{"compound": "ZrRuZn2", "space_group": "P4/mmm", "method": "vdW-DF-cx", "cell volume per atom [Å3/atom]": 15.6}
{"compound": "Ba2CoO3", "space_group": "Immm", "method": "r2SCAN", "cell volume per atom [Å3/atom]": 16.8}
{"compound": "In3GaAlP5", "space_group": "Cm", "method": "BLYP", "cell volume per atom [Å3/atom]": 25.3}
{"compound": "ZrVW2", "space_group": "P4/mmm", "method": "SevenNet-l3i5 (machine-learned potential)", "remark": "doubtful: it relaxed to a cell whose proportions differ from the given one's by over 8%", "cell volume per atom [Å3/atom]": 17.6}
{"compound": "LiAu2Sn", "space_group": "Fm-3m", "method": "r2SCAN+rVV10", "cell volume per atom [Å3/atom]": 17.8}
{"compound": "Ti4Fe", "space_group": "I4/m", "system": "(001)-plane biaxial strain: +1.6%", "method": "HSEsol", "cell volume per atom [Å3/atom]": 15.2}
{"compound": "CaCu2SiS4", "space_group": "I-42m", "method": "MACE-MPA-0 (machine-learned potential)", "cell volume per atom [Å3/atom]": 20.0}
{"compound": "Cs2Li2Cd2Te3Se", "space_group": "C2", "method": "r2SCAN+D3(BJ)-ATM", "cell volume per atom [Å3/atom]": 32.3}
{"compound": "scheelite calcium tungstate", "system": "pressure: 3 GPa", "method": "r2SCANh", "cell volume per atom [Å3/atom]": 12.6, "measured": "CaWO4 (I41/a) at ambient pressure: volume 13.03 Å³/atom (diffraction)"}
{"compound": "bismuth selenide", "space_group": "P-3m1", "method": "LDA", "cell volume per atom [Å3/atom]": 28.0, "measured": "Bi2Se3 (R-3m): volume 28.38 Å³/atom (diffraction)"}
{"compound": "LaPdGe2Si", "space_group": "I4mm", "method": "r2SCAN", "cell volume per atom [Å3/atom]": 19.6}
{"compound": "Co2WSi2", "space_group": "Fmmm", "method": "AM05", "cell volume per atom [Å3/atom]": 12.1}
{"compound": "Zr2GaN", "space_group": "Cm", "method": "PBEsol", "cell volume per atom [Å3/atom]": 15.8}
{"compound": "K2NaLiTeSe", "space_group": "I212121", "method": "PET-OMat-S (machine-learned potential)", "cell volume per atom [Å3/atom]": 30.6}
{"compound": "6H-SiC", "space_group": "P63mc", "system": "+3% biaxial strain in the (11-20) plane", "method": "r2SCAN+D3(BJ)", "cell volume per atom [Å3/atom]": 10.8, "measured": "unstrained SiC (6-layer polytype, P63mc): volume 10.36 Å³/atom (diffraction)"}
{"compound": "Si2CN4", "space_group": "Aea2", "method": "PBEsol", "cell volume per atom [Å3/atom]": 13.4}
{"compound": "In2TaNbO8", "space_group": "P2", "method": "r2SCAN", "cell volume per atom [Å3/atom]": 12.1}
{"compound": "bismuth stannate", "space_group": "C2/m", "system": "pressure: 12 GPa", "method": "rev-vdW-DF2", "cell volume per atom [Å3/atom]": 12.5}
{"compound": "MgCd3SeTe3", "space_group": "Amm2", "method": "r2SCAN", "cell volume per atom [Å3/atom]": 33.2}
{"compound": "NaLuO2", "space_group": "P63/mmc", "system": "pressure: 6 GPa", "method": "PET-MAD-S 1.6 (machine-learned potential)", "cell volume per atom [Å3/atom]": 12.4}
{"compound": "RhCu2", "space_group": "P-62m", "method": "r2SCAN+rVV10", "cell volume per atom [Å3/atom]": 12.5}
{"compound": "BeHF", "space_group": "I212121", "system": "-1% biaxial strain in the (100) plane", "method": "r2SCAN", "cell volume per atom [Å3/atom]": 10.2}
{"compound": "BaAg2SnTe4", "space_group": "I222", "method": "OFR2", "cell volume per atom [Å3/atom]": 33.0}
{"compound": "CoNiGe2", "space_group": "Pmc21", "method": "PET-OMat-S (machine-learned potential)", "cell volume per atom [Å3/atom]": 13.4}
{"compound": "TiNi2Si", "space_group": "Fm-3m", "method": "MACE-MPA-0 (machine-learned potential)", "cell volume per atom [Å3/atom]": 12.0}
{"compound": "Cs2TlInTe2", "space_group": "Pm", "method": "PBEsol", "cell volume per atom [Å3/atom]": 43.4}
{"compound": "Li2YGaTe4", "space_group": "I-4", "method": "PBEsol", "cell volume per atom [Å3/atom]": 32.6}
{"compound": "ScPt2Cd", "space_group": "I-4m2", "method": "PBEsol", "cell volume per atom [Å3/atom]": 16.6}
{"compound": "Na2PtS2", "space_group": "Immm", "method": "MACE-MPA-0+D3(BJ) (machine-learned potential)", "cell volume per atom [Å3/atom]": 18.8}
{"compound": "Cd5STe4", "space_group": "I-4m2", "method": "r2SCAN", "cell volume per atom [Å3/atom]": 33.1}
{"compound": "ScZrRhCu", "space_group": "F-43m", "system": "(001)-plane biaxial strain: +0.75%", "method": "PBEsol", "cell volume per atom [Å3/atom]": 16.8}
{"compound": "Pb3Ge2SeTe4", "space_group": "R3m", "method": "PBEsol", "cell volume per atom [Å3/atom]": 29.2}